We ran BLYP on Ca2 Hg1 O3 in Immm and found that its calculated minimum direct band gap is 1.172 eV.

When Si5 Sn1 in R32 (in the unit cell of GeSi₅) is calculated with r2SCAN, the average nearest-neighbor distance ⟨d_NN⟩ is 2.338 angstrom and the mean bond length between the Sn site and its 4 nearest neighbours is 2.551 angstrom.

We ran r2SCAN on Ag3 Cu1 La1 Si2 in Amm2 ((001) in-plane biaxial strain of -1.5%) and found that its near-Fermi-level density of states (DOS, window half-width ≈ 0.2 eV) is 0.316 states/eV per atom and its average of the two in-plane principal stresses (tension taken as positive) is -1.923 GPa.

When Cd2 S3 Sn1 in P3̄m1 is calculated with LDA, the enthalpy of formation is -0.7 eV atom⁻¹.

When Co6 Ni3 Ti2 W1 in R3m is calculated with HSE06, the enthalpy of formation is 0.1 eV atom⁻¹.

When Cl4 Cs1 Cu2 Tl1 in I222 is calculated with PBEsol, the hole effective mass m_h* harmonically averaged over directions is 2.049 m0.

Measurements on SnO2 (P42/mnm) find a volume of 11.97 Å³/atom (diffraction). When rutile SnO2 in P42/mnm is calculated with rigid-ion Morse (force field), the V/N is 12 Å³/atom.

We ran PBEsol on layered LiTiS2 in P-3m1 and found that its enthalpy of formation is -1.5 eV atom⁻¹.

We ran vdW-DF2 on Mn3 Ni4 Pd1 in I4/mmm and found that its total magnetic moment per atom is 0.6 Bohr magnetons per atom.

Experiment gives Te1 Y1 (Fm-3m) a volume of 28.30 Å³/atom (diffraction). We ran OFR2 on Te1 Y1 in P6̄m2 and found that its V/N is 29 Å³/atom.

We ran WC on N2 Ti1 V1 in C2/m (uniaxial [001] strain of -0.75%) and found that its near-Fermi-level density of states (DOS, window half-width ≈ 0.2 eV) is 0.368 states/eV per atom, its strain-induced change in total energy is 0.696 meV per atom and its applied uniaxial stress (σ > 0 for tension) is -3.203 GPa.

When Sn2Ge3Te5 in R-3m is calculated with r2SCAN, the a is 4.326 angstrom, the c-axis lattice parameter is 53.27 angstrom, the D_calc is 6.309 g/cm^3 and the average nearest-neighbor distance ⟨d_NN⟩ is 3.051 angstrom.

We ran r2SCAN on Al3 Au1 Y3 Zn2 in P6̄2m (in the unit cell of Y₃NiZn₂Al₃) and found that its calculated VBM–CBM gap is 0.0 eV.

We ran HSE06 on Ga1 Ni1 Pd1 Pt1 in P4/nmm and found that its calculated VBM–CBM gap is 0.0 eV.

When Bi1 I6 Mg1 Na1 in P312 is calculated with MACE-MPA-0 (machine-learned potential), the enthalpy of formation is -1.0 eV atom⁻¹.

We ran HSE06+D3(BJ) on O4 Ru1 in C2/c ((001) in-plane biaxial strain of +2%) and found that its calculated minimum direct band gap is 3.586 eV.

When C₂₂H₁₄N₂ in P2₁/c (under 2 GPa pressure) is calculated with r2SCAN+D3(BJ), the a is 9.002 angstrom, the c-axis lattice parameter is 14.71 angstrom, the D_calc is 1.627 g/cm^3, the average nearest-neighbor distance ⟨d_NN⟩ is 1.155 angstrom, the d_min(C–first shell) is 1.076 angstrom and the maximum first-shell bond length around carbon is 1.442 angstrom.

When Ir1 Pt3 in P4/nmm is calculated with PBEsol, the V/N is 15 Å³/atom.

We ran MACE-MPA-0 (machine-learned potential) on Au1 Zn5 in Cmmm and found that its V/N is 15 Å³/atom.

We ran vdW-DF on Ni1 Ta3 W2 in Cmmm and found that its near-Fermi-level density of states (DOS, window half-width ≈ 0.2 eV) is 0.898 states/eV per atom.

We ran PET-OMat-S (machine-learned potential) on WMo3TiC5 in Amm2 and found that its V/N is 10 Å³/atom.

We ran MACE-MPA-0 (machine-learned potential) on Li3 Np1 S4 in Pmmm and found that its V/N is 19 Å³/atom.

When MnNi2Al4 in R-3m (on the lattice of MnPt2Al4) is calculated with PBEsol, the total magnetic moment per atom is 0.3 Bohr magnetons per atom.

When MgCd2Zn4Te7 in R3m (at 4 GPa) is calculated with r2SCAN, the hole effective mass m_h* harmonically averaged over directions is 0.334 m0.

When In4 N1 P1 Sb2 in R3m ((0001) in-plane biaxial strain of -1.5%) is calculated with LDA, the V/N is 26 Å³/atom.

We ran PBEsol on FeCoAl2 in P4/mmm and found that its enthalpy of formation is -0.5 eV atom⁻¹.

When ordered Cd₀.₂₅Hg₀.₅Zn₀.₂₅S in Ama2 is calculated with PBEsol (remark: doubtful: the gap is so narrow that the bands may be inverted), the hole effective mass m_h* harmonically averaged over directions is 0.115 m0.

We ran r2SCAN+SOC on Al5 Co4 Mo1 in P4/mmm ((001) in-plane biaxial strain of -1.2%) and found that its calculated VBM–CBM gap is 0.0 eV.

We ran PBEsol+D3 on wurtzite InSb and found that its energy per atom referenced to the C2/m structure is -128.8 meV per atom.

When LiBaPb3B3N6 in R-3m is calculated with PET-MAD-S 1.6 (machine-learned potential), the enthalpy of formation is -0.5 eV atom⁻¹.

We ran r2SCAN+rVV10 on C5 Fe1 O5 in C2/c and found that its conduction-band effective mass is 3.72 m0.

When Cu3 V1 in Pmmn is calculated with rev-vdW-DF2 (remark: doubtful: it includes the strain energy of another functional's geometry), the energy per atom referenced to the P4/mmm structure is 92.56 meV per atom.